First-principles data

Compound  Space group  Case  Method  Remark  Result  measured
ordered Zr0.4Ti0.6  No. 8  neutral V_{Zr} defect (next to 6 Ti and 6 Zr), supercell size: 30 atoms  GGA-PBEsol  -  average nearest-neighbor outward relaxation at the defect site -0.079 Å; maximum host-atom displacement 0.784 Å  -
Ba2N(11-20)  No. 166  5.9-Å-thick slab  r²SCAN  -  surface formation energy 0.4 J/m²  -
H6SiZn  No. 74  neutral V_{Si} defect, relative to the pure elements, supercell of 32 atoms  PET-OMat-S (machine-learned potential)  -  E_f -0.4 eV  -
YScAl2N4  Pmmm  -  PBE+D2  -  ΔE_f -1.3 eV per atom  -
Ba2O9SrTi3  No. 65  -  PBEsol+U  -  calculated band gap E_g 2.1 eV  -
beta-Sn(100)  -  11.9-Å-thick slab  DFT-LDA  -  work function 4.4 eV  work function 4.4 eV ((100) face)
Al4PSb2As  I-4  -  GGA-PBEsol  -  B_0 65 GPa  -
AuITe2  No. 51  -  PET-OMAD-S (machine-learned potential)  -  ΔE_f -0.2 eV per atom  -
PtPdSi2  Pmc21  Sn substituting for Si (next to 2 Pd, 4 Pt and 2 Si), under +2.4% of biaxial strain in the (010) plane (on the ordered crystal's own axes), 6.25% Sn  GGA-PBE  -  density of states N(E) averaged over approximately E_F ± 0.4 eV 0.273 states/eV per atom  -
ordered In0.5Ga0.5As(11-20)  No. 156  6.2-Å-thick slab  GGA-PBEsol  -  EA 4.5 eV  -
BC8 Ge  -  -  r²SCAN  -  cell volume per atom 21 A^3/atom  Ge (Fd-3m): volume 22.64 Å³/atom (298 K, diffraction)
alpha-MoSi2(100)  No. 139  4.8-Å-thick slab  DFT-LDA  doubtful: it includes the strain energy of another functional's geometry  surface formation energy 3.0 J/m²  -